Calculated properties

## EuAuP (I-4m2)
r²SCAN results
c13: 56.05 GPa
c33: 153.2 GPa
c44: 30.77 GPa
max. atomic spin moment ms: 6.883 μ_B
Poisson's ratio (Voigt–Reuss–Hill average): 0.306
longitudinal sound velocity vl (polycrystalline): 3.649 km s⁻¹

## SrCF (C2/m), (001)-plane biaxial strain: -4.5%
GW (G0W0 from HSE06) results
computed bandgap: 6.83 eV

## Rh7Sn3 (C2/m)
GGA-PBEsol results
volume per atom: 15.3 Å^3/atom

## anti-CdCl2-type Cs2O, +3% biaxial strain parallel to (0001), zero out-of-plane strain
PBE0@PBE results
computed min. direct gap: 3.462 eV
expt.: unstrained Cs2O (R-3m): smallest direct gap 2.2 eV (powder, 4.2 K, optical absorption)

## Ni4GeSi3 (P4mm)
MACE-MPA-0 (machine-learned potential) results
c44: 86.61 GPa
Poisson's ratio (Voigt–Reuss–Hill average): 0.329
longitudinal sound velocity vl (polycrystalline): 6.231 km s⁻¹
aggregate shear-wave velocity VS: 3.144 km s⁻¹
Debye temperature derived from elastic moduli: 459.2 K

## LuC2 (C2/c)
r²SCAN results
volume per atom: 12.9 Å^3/atom

## CuAg5Sn2 (Pm), -0.5% axial strain in the [001] direction
GGA-PBEsol results
volume per atom: 17.5 Å^3/atom

## SnClI3 (P63mc)
r2SCAN-L results
remark: doubtful: it includes the strain energy of another functional's geometry
formation enthalpy: -0.70 eV per atom